| Crystal | Space group | System | expt. | Theory | Remark | Result |
|---|---|---|---|---|---|---|
| HfS₈Sn₂Zr | Pm, #6 | - | - | rev-vdW-DF2 | doubtful: it includes the strain energy of another functional's geometry | E_form -1.05 eV per atom |
| MgInAlO4 | R3m | neutral Mg-on-Al antisite, 28-atom cell, from the pure elements | - | MACE-MPA-0 (machine-learned potential) | - | formation energy E_f 1.54 eV |
| Na₃SbSe₃ | P2₁3, #198 | neutral selenium-on-antimony antisite (Se_Sb), 28 atoms per supercell | - | PBE | - | average outward movement of the atoms coordinating the defect site 0.114 angstrom; largest displacement of a host atom 0.176 angstrom |
| zinc blende HgTe | - | - | volume = 33.50 Å³/atom (diffraction) | PBE | - | V/N 36.8 Å^3/atom |